First-principles data

RuTa4(110) surface (space group I4/m) / r2SCAN / surface energy 2.91 J/m²
Pt5SnZn2 (space group I4/mmm) / r2SCAN / K0 205 GPa
KMnPO4 (potassium manganese phosphate) (space group P-1) / r2SCAN+U / volume per atom 15.0 Å³/atom
α-AlBaCaF7 / r2SCAN / volume per atom 13.5 Å³/atom; vs lab value: volume = 13.59 Å³/atom (293 K, diffraction)
Ag6BaO4 (space group Pnna) / HSE06 / theoretical energy gap 2.09 eV
O3-sodium cobalt oxide / r2SCAN+U / volume per atom 9.3 Å³/atom
LiN3Si2 (space group Cmc2_1) / r2SCAN / K0 169 GPa
In2Mg4N (space group I4_1/amd) / r2SCAN / volume per atom 18.1 Å³/atom
CdCN2 (cadmium cyanamide) (space group R-3m) / HSEsol / theoretical energy gap 3.60 eV
ordered Mg0.75Zn0.25O (space group Pm-3m), temperature: 300 / Boltzmann equation in the hybrid HSE06 / orientationally averaged κph at T = 300 K from the BTE with HSE06 force constants 22.16 W/mK / lattice contribution to the thermal conductivity at 300 K, minimized over direction (Boltzmann equation, HSE06 hybrid functional) 22.16 W/mK / lattice thermal conductivity anisotropy ratio κ_max/κ_min at 300 K (BTE, HSE06) 1.00 / phonon ⟨Γ/ω⟩ at 300 K (HSE06, BTE) 1.61 % / relative coherence contribution to the lattice thermal conductivity at 300 K (BTE, HSE06) 2.93 %
Al2CS (space group I-42d) / r2SCAN+rVV10 / theoretical density 2.69 g/cc / energy relative to the most stable decomposition products -24 meV/atom / cohesive energy Ec 5.29 eV/atom
AgAsGa2Se2 (space group I-4m2) / r2SCAN / κL along the highest-κ direction at 300 K (r2SCAN, BTE) 2.44 W/mK
BiFO6Ta2 (space group Imma) / G0W0 with spin-orbit coupling / theoretical energy gap 3.54 eV
CaFe2O4-type strontium indate / Boltzmann equation in the hybrid HSE06 / relative coherence contribution to the lattice thermal conductivity at 300 K (BTE, HSE06) 6.84 % / lattice thermal conductivity anisotropy ratio κ_max/κ_min at 300 K (BTE, HSE06) 2.10 / lattice contribution to the thermal conductivity at 300 K, minimized over direction (Boltzmann equation, HSE06 hybrid functional) 4.56 W/mK / phonon ⟨Γ/ω⟩ at 300 K (HSE06, BTE) 2.22 % / directionally averaged HSE06 κL at 300 K 6.4 W/mK
Cd2GeP4Si (space group I-4) / HSE06 / theoretical smallest direct gap 2.08 eV / theoretical SOC-corrected band gap 2.07 eV
Cu3Se2TaTe2(001) surface (space group Cmm2) / r2SCAN / surface energy 0.43 J/m²